Crystal	Symmetry	System	Functional	Remark	Result	experimental value
PbLu3C	Pm-3m, No. 221	-	DFT-PBEsol	-	DOS within ~0.4 eV of EF 0.406 states/eV per atom	-
NbTi	Pmmn, No. 59	-	MACE-MPA-0 (machine-learned potential)	-	cell volume per atom 17.7 Å^3/atom	-
Sn2Au	Fm-3m, No. 225	-	DFT-PBEsol	-	cell volume per atom 24.8 Å^3/atom	Sn2Au (Pbca): volume = 23.72 Å³/atom (diffraction)
CoSr2Ge	R3m, No. 160	-	DFT-HSE06	doubtful: it includes the strain energy of another functional's geometry	E_f -0.02 eV/atom	-
RhY	P6_3/mmc, No. 194	-	RPA@r²SCAN	-	E_f -0.73 eV/atom	RhY (Pm-3m): formation enthalpy = -0.789 eV/atom (298 K, high temperature calorimetry)
Ti2Co3Ir3	R-3m	1 + 1 superlattice	DFT-HSE06	doubtful: a missing or small moment may come from starting with too little spin, or none	E_f -0.28 eV/atom	-
ordered RbIn0.5Ga0.5AsH	P3m1, No. 156	superlattice, 3/3 stacking	DFT-r2SCAN	-	cell volume per atom 24.8 Å^3/atom	-
Fe3Ir4Cu	P4/mmm	-	WC	not the ground state	net magnetic moment μ 0.67 μB per atom	-
Pt2FeMo	P4/mmm, No. 123	-	DFT (LDA)	-	E_f -0.26 eV/atom	-
Pd5Pt5Ru2	Pmmm	1 + 1 superlattice	DFT-r2SCAN	-	E_f 0.05 eV/atom	-
hcp elemental tin	-	-	DFT-HSE06	-	DOS within ~0.4 eV of EF 0.466 states/eV per atom	-
Os2Y	Fd-3m, No. 227	-	v2-sregTM	-	DOS within ~0.4 eV of EF 0.960 states/eV per atom	-